Q: What does PET-MAD-S 1.6 (machine-learned potential) give for Cs2LaYZn2Te6 (C2/m)?
A: The volume per atom is 38.0 Å³/atom.

Task: estimate the r2SCAN result for a (0 1 0)-oriented TaW6 surface (Fmmm) (6.7 Å thick film).
Answer: E_vac − E_F 4.92 eV

Task: estimate the WC result for a (1 0 0)-oriented VMnP surface (P4/nmm) (8.7 Å thick film) (remark: doubtful).
Answer: E_vac − E_F 4.40 eV

Task: estimate the PET-OMat-S (machine-learned potential) result for In3GaSb3N (Pm).
Answer: bulk modulus 44 GPa

Task: estimate the PBE result for a (0 1 0)-oriented monoclinic hafnium oxide surface (10.4 Å thick film).
Answer: mean nearest-neighbor separation 2.038 Å, film thickness t from the outermost nuclear positions 9.398 Å and closest atom–atom distance 1.921 Å

Q: What does optB86b-vdW give for a sheet of beta-indium monoselenide (2-layer)?
A: The CBM depth below vacuum is 4.76 eV.
Experiment gives InSe (layered, R3m) an electron affinity of 4.45 eV (few layers).

Task: estimate the PBE result for a neutral niobium vacancy (V_Nb) (site 1 of 2) in Ta2Nb3N5 (P-6m2) (supercell of 40 atoms).
Answer: mean density of states in a window of roughly ±0.4 eV centred on E_F 0.229 states/eV per atom

Q: What does rVV10 give for Sn3GeI8 (R-3m)?
A: The reciprocal of the direction-averaged inverse hole effective mass is 0.807 m_e, the isotropic shear modulus μ (Hill approximation) is 6.99 GPa, the Young's modulus (Voigt–Reuss–Hill average) is 18.44 GPa, the C11 is 29.24 GPa, the C12 is 12.39 GPa and the C13 is 11.26 GPa.

Q: What does LDA give for a sheet of gallium telluride?
A: The CBM depth below vacuum is 4.03 eV.

Task: estimate the r2SCAN result for a (1 0 0)-oriented ε-Au3In surface (9.4 Å thick film).
Answer: E_vac − E_F 4.86 eV

Task: estimate the rSCAN result for a (1 0 0)-oriented Cd2Hg2ZnS5 surface (Imm2) (6.1 Å thick film) (remark: doubtful: it includes the strain energy of another functional's geometry).
Answer: surface energy σ 0.41 J/m²

Task: estimate the PBEsol result for CdSnSb2 (R3m).
Answer: volume per atom 34.3 Å³/atom

Q: What does PBEsol give for a neutral niobium-on-cobalt antisite defect (Nb_Co) in TiNbCo4 (F-43m) (relative to the pure elements, supercell of 24 atoms)?
A: The E_form is 0.94 eV.

Task: estimate the rev-vdW-DF2 result for a sheet of CdPb3O4 (P4mm) (2-layer) (remark: doubtful).
Answer: CBM depth below vacuum 2.88 eV

Task: estimate the PBE result for a neutral indium vacancy (V_In) in Cu2InGaS4 (I-4) (supercell of 32 atoms).
Answer: theoretical largest energy gap near the Fermi level 0.587 eV and theoretical energy gap between occupied and unoccupied states 0.000 eV

Q: What does PBEsol give for FeNi2 (Pmmm)?
A: The volume per atom is 10.6 Å³/atom.

Q: What does WC give for TiAl4 (C2/m)?
A: The mean density of states in a window of roughly ±0.4 eV centred on E_F is 0.603 states/eV per atom.

Task: estimate the PBEsol result for a (1 1 0)-oriented Heusler NbRu2Al surface (6.6 Å thick film).
Answer: E_vac − E_F 4.62 eV

Q: What does PBEsol give for the (111) surface of fluorite-type CoSi2 (Fm-3m) (15.5 Å film) (remark: doubtful: it includes the strain energy of another functional's geometry)?
A: The surface energy σ is 1.68 J/m².

Task: estimate the PW91 result for IrCo2Ni (Pmmm) (remark: not the ground state).
Answer: magnetic moment per atom 1.09 μB/atom

Q: What does PW91 give for Zn2SSe (Pmc21)?
A: The volume per atom is 22.2 Å³/atom.

Task: estimate the HSE06 result for Zr2S3Se (P3m1).
Answer: theoretical largest energy gap near the Fermi level 1.087 eV and theoretical energy gap between occupied and unoccupied states 1.087 eV

Q: What does LDA give for a (0 0 1)-oriented tellurium surface (Pm-3m) (9.6 Å thick film) (remark: doubtful: it includes the strain energy of another functional's geometry)?
A: The surface energy σ is 0.28 J/m².

Q: What does Vashishta (force field) give for α-cristobalite SiO2 (P41212)?
A: The volume per atom is 13.5 Å³/atom.
Experiment gives SiO2 (P41212) a volume of 14.35 Å³/atom (diffraction).

Task: estimate the PBEsol result for a (0 1 0)-oriented LiCo2GaO4 surface (C2/m) (4.2 Å thick film).
Answer: mean nearest-neighbor separation 1.815 Å, film thickness t from the outermost nuclear positions 2.957 Å and closest atom–atom distance 1.644 Å

Task: estimate the PBE result for fluorine substituting for oxygen (F_O) in CaCl2-type titanium dioxide (Pnnm) (doped at 1 in 32, biaxially strained by -1.5% in the (100) plane).
Answer: a-axis lattice constant 4.574 Å, lattice constant b 4.750 Å, lattice constant c 2.919 Å, mean dopant–neighbour distance over the 3 closest atoms 2.139 Å and ΔV/V (per-atom volumes) 0.442 %

Q: What does PBE+D3(BJ) give for the (001) surface of MgSiO3 (C2/m) (5.6 Å film)?
A: The CBM depth below vacuum is 3.91 eV.

Task: estimate the PBEsol result for a (11-20)-oriented CdZnSe2 surface (P3m1) (4.1 Å thick film).
Answer: mean nearest-neighbor separation 2.421 Å, film thickness t from the outermost nuclear positions 2.709 Å and closest atom–atom distance 2.370 Å

Task: estimate the PBEsol result for NbWC (P4/nmm).
Answer: mean density of states in a window of roughly ±0.4 eV centred on E_F 0.498 states/eV per atom

Q: What does PBEsol give for a (1 1 0)-oriented RuNi surface (P4/mmm) (16.5 Å thick film) (remark: doubtful: it includes the strain energy of another functional's geometry)?
A: The surface energy σ is 2.93 J/m².

Q: What does MACE-MPA-0+D3(BJ) (machine-learned potential) give for HfZrSiGeO8 (I-4)?
A: The Θ_D (elastic) is 578.3 K.

Q: What does PBEsol give for a (1 1 0)-oriented thortveitite-type cadmium pyroarsenate surface (C2/m) (5.5 Å thick film) (remark: doubtful: the cell's symmetry or starting geometry may have kept it from a lower structure)?
A: The CBM depth below vacuum is 5.43 eV.